Simulation summary

crystal  space group  case  theory  remark  result  experiment
GdOs3Pb2  No. 191  P = 3 GPa  r²SCAN  -  N(E) within ~0.2 eV of EF 0.891 states/eV per atom; spin polarisation near the Fermi level -21.53 %; maximum local spin moment 6.762 μB  -
MgInAlO4  No. 74  +2% uniaxial strain parallel to [001]  BLYP  -  calculated band gap 2.4 eV  -
ordered W0.25Mo0.75O3  No. 6  -  LDA  doubtful: it includes the strain energy of another functional's geometry  formation energy from the elements -2.3 eV atom⁻¹  -
Sc2GaN3  No. 164  -  GW (G₀W₀@PBE)  -  calculated minimum vertical band gap 3.088 eV  -
NiMo2  No. 225  -  r²SCAN  -  N(E) within ~0.2 eV of EF 1.232 states/eV per atom; ⟨vF⟩ 3.727 10⁵ m/s  -
CoRh  P4/mmm  at 12 GPa  PBEsol  -  net magnetic moment μ 0.9 μB per atom  -
TaNbC  P-3m1  -0.75% biaxial strain in the (11-20) plane  optB86b-vdW  -  E_strained − E_unstrained 2.163 meV/atom; half-trace of the in-plane stress tensor (compression negative) -3.489 GPa  -
HfNbCN  No. 156  -  PET-OMat-S (machine-learned potential)  -  frequency of the lowest Γ-point optical mode (negative values denote imaginary frequencies) 143.8 cm^-1  -
In2Sb2S3Te3  No. 8  -  LAK  -  calculated band gap 0.2 eV  -
Ag2ClBr  P4/mmm  -  WC  -  formation energy from the elements -0.4 eV atom⁻¹  -
InBNP  No. 156  -  PBEsol  -  V/N 14 Å^3/atom  -
orthorhombic vanadium pentoxide  No. 59  P = 2 GPa  r²SCAN+D3(BJ)-ATM  without LO-TO splitting  highest Γ-point phonon frequency 1035 cm^-1  V2O5 (layered V2O5 (PDF 41-1426), Pmmn) at ambient pressure: highest zone-centre phonon 996 cm⁻¹ (powder, operando Raman spectroscopy)
ordered Sn0.375Si0.125Ge0.5  No. 215  +0.8% (001) biaxial strain  PBEsol  -  N(E) within ~0.2 eV of EF 0.047 states/eV per atom  -
MgGa2GeN4  No. 25  (001) biaxial strain, ε∥ = +2%, ε⊥ = 0  PET-MAD-S 1.6 (machine-learned potential)  without LO-TO splitting  highest Γ-point phonon frequency 741 cm^-1  -
AlB5N5P  No. 156  P = 8 GPa  PET-OMAD-S+D3(BJ) (machine-learned potential)  -  V/N 8 Å^3/atom  -
BaCd2P2  No. 164  +1.6% (0001) biaxial strain  HSE06  -  calculated band gap 1.1 eV  unstrained BaCd2P2 (P-3m1): band gap 1.46 eV (powder, photoluminescence)